Simulation summary

[OFR2] Heusler ScCo2Sn, under 10 GPa pressure: volume = 13.6 Å³/atom; vs expt.: ScCo2Sn (Fm-3m) at ambient pressure: volume = 14.81 Å³/atom (diffraction)
[PBEsol] cubic Sr4In6O12Te (I-43m, no. 217): calculated band gap = 1.08 eV
[r2SCAN+D3(BJ)] triclinic GaBr2I (P-1, no. 2), under 2 GPa pressure: volume = 30.9 Å³/atom
[r2SCAN] trigonal lanthanum yttrium oxide (La5YO9) (P3m1, no. 156) (remark: doubtful): mean electron mass = 1.46 m_e